First-principles data

With r2SCAN, we obtain for ordered CsLaZn$_{0.5}$Cd$_{0.5}$Se$_{3}$ in Amm2 a static dielectric constant of 11. Calculations on Au1 Cu1 Sn8 in C222 with HSE06 yield a computed band gap of 0.0 eV. Calculations on Ta$_{2}$B (ditantalum boride) in R3m with PBEsol (remark: without LO-TO splitting) yield a highest zone-center phonon of 903 cm⁻¹. With r2SCAN, we obtain for SrCaPb2TeS3 in Pm a density of 5.539 g/cm³, a mean distance to the nearest neighbour of 2.900 Å, a lattice constant a of 7.458 Å, a lattice constant b of 4.303 Å, a lattice constant c of 7.558 Å and a β of the conventional cell of 108.8 °. With PBEsol, we obtain for Mo2 Nb1 W1 in F$\bar{4}$3m an elastic Debye temperature of 410.6 K. Calculations on Rb2Ga2SeTe3 in C2 with r2SCAN yield an electron effective mass of 0.37 electron masses. With r2SCAN, we obtain for N1 Ta1 Ti3 in Pm$\bar{3}$m a density of states within about 0.2 eV of the Fermi level of 0.521 states/eV per atom, a Drude plasma energy (mean over directions) of 4.377 eV and a resistivity times mean free path, ρλ (mean over directions) of 11.90 10⁻¹⁶ Ω m². Calculations on Ni5 V1 in C2/m with PBEsol yield a bulk modulus of 240 GPa. Calculations on Hg1 Mg2 Zr2 in I4/mmm with rev-vdW-DF2 yield a volume of 22 Å³ per atom. With r2SCAN, we obtain for MoTe$_{2}$ (molybdenum ditelluride) in Pnnm a volume of 24 Å³ per atom. Experimentally, MoTe2 (P63/mmc) has a volume of 24.96 Å³/atom (diffraction). With PET-OMAD-S (machine-learned potential), we obtain for Ag$_{2}$ZnSnS$_{4}$ (silver zinc tin sulfide) in I$\bar{4}$2m (under biaxial strain of +1.5% in the (001) plane, other dimensions fixed) (remark: without LO-TO splitting) a highest zone-center phonon of 314 cm⁻¹. Calculations on Al3B2As5 in R3m (+1.2% biaxial strain in the (10-10) plane) with r2SCANh yield a volume of 19 Å³ per atom.